DFT results

Calculations on rutile-type SiO2 with DFT-PBE (remark: doubtful) yield a relative energy vs. the P1 polymorph of 159.7 meV/atom.

With DFT-PBEsol, we obtain for Pd3Nb2Se8 in Pbam an a-axis length of 10.76 Å, a b of 15.05 Å, a unit cell dimension c of 3.544 Å, a D_calc of 6.580 g/cm³, a mean NN distance of 2.467 Å and a distance from selenium to the closest atom in its first coordination shell of 2.422 Å.

Calculations on NbW in Cmme with DFT-PBE yield an E_f of -0.04 eV atom⁻¹.

With DFT-PBE, we obtain for Ti2MnOs in Fm-3m (P = 6 GPa) a cell volume per atom of 13.7 Å^3/atom.

Calculations on NbSi6C7 in R3m ((0001)-plane biaxial strain: +2%, cell clamped out of plane) with DFT (r2SCAN) yield a DOS near EF (about ±0.4 eV) of 0.155 states/eV per atom, a strain energy per atom of 15.01 meV/atom and a ⟨σ∥⟩ (tension positive) of 10.50 GPa.

With DFT (r2SCAN), we obtain for W2NbCrN4 in P3m1 (-1% biaxial strain parallel to (0001)) a DOS near EF (about ±0.4 eV) of 0.450 states/eV per atom, a strain energy per atom of 4.668 meV/atom and a ⟨σ∥⟩ (tension positive) of -7.848 GPa.

With DFT-PBEsol, we obtain for Hg3PSb in Pmm2 a DOS near EF (about ±0.2 eV) of 0.348 states/eV per atom.

Calculations on BiSbS3 in C2 (+3% biaxial strain parallel to (001)) with DFT (LDA) yield a theoretical Eg of 0.85 eV.

With DFT-PBE, we obtain for MgCd3Zn4O8 in P3m1 (uniaxial strain ε = +1% along [0001]) (remark: doubtful: the gap is so narrow that the bands may be crossed or inverted) a theoretical Eg of 0.02 eV.

With PET-OMat-S (machine-learned potential), we obtain for Fe3Co2Ni in P4/mmm an incompressibility of 164 GPa.

Calculations on Pb3F5Br in Cmc21 (P = 4.5 GPa) with DFT (r2SCAN) yield a cell volume per atom of 17.7 Å^3/atom.

With DFT (r2SCAN), we obtain for hcp Hf (+0.75% biaxial strain parallel to (10-10)) a cell volume per atom of 22.4 Å^3/atom. As measured, unstrained Hf (P63/mmc) has a volume of 22.38 Å³/atom (diffraction).

With DFT-PBE, we obtain for Mo6PtAl in Pm-3 (remark: doubtful) a DOS near EF (about ±0.2 eV) of 0.604 states/eV per atom.

With rev-vdW-DF2, we obtain for Al3B5N8 in Pmm2 an a-axis length of 5.451 Å, a b of 6.549 Å, a unit cell dimension c of 4.829 Å, a D_calc of 2.380 g/cm³ and a mean NN distance of 1.516 Å.

Calculations on Cd3ZnS4 in Pm (-0.5% biaxial strain in the (001) plane) with DFT-PBEsol yield an electron effective mass m* of 0.13 m₀.

With MACE-MPA-0+D3(BJ) (machine-learned potential), we obtain for PbTi2SnO6 in P4/mmm a cell volume per atom of 12.2 Å^3/atom.

With DFT-PBEsol, we obtain for CdIn2Se4 in P-42m (+4.5% shear strain between [110] and [001]) (remark: doubtful) an εs of 11.9.

Calculations on α-NiS (uniaxial strain ε = -1% along [1-100]) with DFT (LDA) yield a cell volume per atom of 12.5 Å^3/atom. Measurements on unstrained NiS (P63/mmc) find a volume of 13.60 Å³/atom (diffraction).

Calculations on Al2CS in R3m (uniaxial strain ε = -1% along [1-100]) with DFT-PBEsol (remark: without LO-TO splitting) yield a highest-frequency Γ mode without LO–TO splitting of 732 cm^-1.

With DFT (r2SCAN), we obtain for HfGeO4 in Pmmn (using the HfZrO4 cell parameters) a theoretical Eg of 0.64 eV.

With DFT (r2SCAN), we obtain for Hf2CN in P4/mmm a min. optical phonon freq. at Γ (imag. as negative) of 157.2 cm^-1.

With DFT-PBE, we obtain for LiAg2SbI6 in P4/m an E_f of -0.33 eV atom⁻¹.

With DFT-PBEsol, we obtain for CaMn2As2 in P-3m1 ((0001)-plane biaxial strain: +2%, cell clamped out of plane) a max. atomic spin moment ms of 3.604 Bohr magnetons.

With DFT (LDA), we obtain for CoPt in Pm-3m (remark: doubtful: the cell is unstable against strain in DFT) a stiffness matrix element C11 of 153.1 GPa, a stiffness matrix element C12 of 314.1 GPa and a stiffness matrix element C44 of 157.1 GPa.

Calculations on Na2O in Fm-3m (uniaxial strain ε = -2.4% along [111]) with B3LYP yield a theoretical direct band gap of 3.717 eV.

With DFT-PBE, we obtain for a sheet of ZnCdCl4 an ionization potential of 7.78 eV.

With DFT-PBE, we obtain for BiSmCuO4 in I4mm (+2.4% [100] uniaxial strain, lateral dimensions fixed) a net magnetic moment μ of 0.69 μB per atom.

With hybrid DFT (HSE06), we obtain for a sheet of GeTe a theoretical direct band gap of 1.117 eV.

Calculations on wurtzite GaSb in P63mc (+0.5% biaxial strain parallel to (0001)) with DFT-PBEsol yield a strain energy per atom of 0.465 meV/atom and a ⟨σ∥⟩ (tension positive) of 0.589 GPa.

Calculations on a sheet of Sb2SeTe2 (biaxial strain ε∥ = +1.5%) with PBE+D3(BJ) (remark: doubtful) yield an ionization potential of 5.00 eV.

Calculations on In6P5As in C222 (+1.2% biaxial strain parallel to (001)) with DFT (r2SCAN) yield a longest In bond length in the first coordination shell of 2.631 Å and an out-of-plane strain normal to (001) of -1.311 %.

Calculations on a sheet of Ge2S3Se with DFT (r2SCAN) (remark: doubtful) yield an electron effective mass m* of 0.28 m₀.